Calculated properties

Na$_4$Cd$_3$PuO$_8$ in R$\bar{3}$m
functional: DFT-HSE06
computed bandgap: 2.02 eV

Pt$_2$Bi$_2$Te in P2$_1$/m
functional: DFT-HSE06
computed bandgap: 0.00 eV

TlCdPuBr6 in P-31c
functional: r2SCAN+U
computed bandgap: 1.98 eV

FeZn in I4/mmm
functional: DFT-HSE06
computed bandgap: 0.00 eV

BaFe2F8 in C2
functional: DFT-HSE06
computed bandgap: 5.23 eV

Be$_3$Mn$_4$Si$_3$O$_{12}$Te in P$\bar{4}$3n
functional: DFT-HSE06
computed bandgap: 4.43 eV

CsTlSe in P4/nmm
functional: r2SCAN+rVV10
computed bandgap: 1.27 eV

TaNbS4 in P-6m2
functional: DFT-HSE06
computed bandgap: 0.00 eV

CsPd2F6 in Fd-3m
functional: DFT-HSE06
computed bandgap: 0.00 eV

Sr$_3$GaSb$_3$ in Cmce
functional: DFT-HSE06
computed bandgap: 0.56 eV

K2NpPu2S6 in C2/m
functional: DFT-HSE06
computed bandgap: 1.91 eV

Mg$_3$Ag$_5$Sn in P6$_3$/mcm
functional: DFT-r2SCAN
computed bandgap: 0.00 eV

SrRh$_{12}$Si$_6$ in R$\bar{3}$m
functional: DFT-r2SCAN
computed bandgap: 0.00 eV

MnTc2O8 in C2/m
functional: DFT-HSE06
computed bandgap: 2.51 eV

Zr$_2$VTe$_4$ in C2/m
functional: DFT-HSE06
computed bandgap: 0.00 eV

AlHSe in Pnnm
functional: DFT-HSE06
computed bandgap: 4.06 eV

NaInGa$_2$Br$_8$ in P$\bar{3}$
functional: r2SCAN+rVV10
computed bandgap: 4.15 eV

Cs$_3$GdF$_6$ in I4/m
functional: DFT-HSE06
computed bandgap: 7.74 eV

Tl$_3$InU$_2$Se$_6$ in C2/m
functional: DFT-HSE06
computed bandgap: 0.00 eV

YRu2Ga2C in P4/mmm
functional: DFT-r2SCAN
computed bandgap: 0.00 eV

NH$_4$Fe(SO$_4$)$_2$ in R3
functional: DFT-HSE06
computed bandgap: 3.74 eV

CsRbPtTe$_2$ in Imm2
functional: DFT-HSE06
computed bandgap: 1.71 eV

WMoNiB$_2$ in Imm2
functional: DFT-r2SCAN
computed bandgap: 0.00 eV

PrMn7O12 in C2/m
functional: r2SCAN+U
remark: 4f levels left out
computed bandgap: 0.00 eV

Na2NpGeTe4 in P2/m
functional: r2SCAN+rVV10
computed bandgap: 0.43 eV

Sc$_4$BCl$_6$ in Pbam
functional: DFT-HSE06
computed bandgap: 0.00 eV

LuInF$_6$ in Fm$\bar{3}$m
functional: DFT-HSE06
computed bandgap: 7.95 eV

RbPdRhF6 in Imma
functional: DFT-HSE06
computed bandgap: 3.13 eV

AgMn$_2$Se$_4$ in Fd$\bar{3}$m
functional: DFT-HSE06
computed bandgap: 0.00 eV

orthorhombic BaNb$_2$O$_6$ in C222$_1$
functional: GW (G0W0@r2SCAN)
computed bandgap: 4.75 eV
measured: band gap = 3.84 eV (powder, diffuse reflectance)

In$_2$TeCl in Pmmn
functional: DFT-HSE06
computed bandgap: 0.00 eV

Hf$_2$AsPS$_2$ in Imm2
functional: DFT-HSE06
computed bandgap: 0.00 eV